Calculated properties

| compound | symmetry | experiment | functional | cell volume per atom [Å³ per atom] |
|---|---|---|---|---|
| GaCu2Pt3 | C2/m, no. 12 | - | DFT-r2SCAN | 14.1 |
| FeB-type HfSi | Pnma | volume 16.97 Å³/atom (diffraction) | DFT-r2SCAN | 16.9 |
| Zr3Ti2Si3 | P63/mcm | - | DFT-r2SCAN | 17.5 |
| PdNa2H6 | Fm-3m, no. 225 | - | r2SCAN+rVV10 | 10.4 |